Simulation summary

compound, space group, case, theory, remark, result, experimental value
BaMg2Sb2, P-3m1, -, DFT-PBEsol, without LO-TO splitting, highest-frequency Γ mode without LO–TO splitting 237 cm^-1, -
Ca3AsCl3, Pm-3m, lattice fixed to that of Ca3PCl3, DFT (LDA), -, Hill shear modulus 31.74 GPa; Young's modulus (Voigt–Reuss–Hill average) 79.02 GPa; elastic stiffness c11 126.8 GPa; elastic stiffness c12 14.05 GPa; elastic stiffness c44 21.18 GPa, -
wurtzite InN, P63mc, at 3 GPa, DFT-PBEsol, -, Hill shear modulus 52.78 GPa; Young's modulus (Voigt–Reuss–Hill average) 141.6 GPa; elastic stiffness c11 226.2 GPa; elastic stiffness c12 121.5 GPa; elastic stiffness c13 102.5 GPa; elastic stiffness c33 233.9 GPa, "InN (P63mc): C11 = 225 GPa (film, grazing-incidence inelastic x-ray scattering), C13 = 108 GPa (film, grazing-incidence inelastic x-ray scattering), C33 = 265 GPa (film, grazing-incidence inelastic x-ray scattering); InN (P63mc) at ambient pressure: C12 = 104 GPa (298 K)"
rhombohedral Al4C3, R-3m, +0.5% biaxial strain in the (0001) plane, PET-MAD-S 1.6 (machine-learned potential), -, E_strained − E_unstrained 0.676 meV atom⁻¹; average in-plane stress (σ_xx + σ_yy)/2 (tensile > 0) 1.913 GPa, -
GaSb, -, -, DFT (LDA), -, volume per atom 28 Å³ per atom, -
ZrTiC2, P4/mmm, 1/1 SL, WC, -, calculated E_g 0.0 eV, -
VTaB2, P-6m2, -, DFT-PBEsol, without LO-TO splitting, highest-frequency Γ mode without LO–TO splitting 730 cm^-1, -
LaAl6, Pm-3m, -, MS2, -, ΔE_f 0.5 eV/atom, -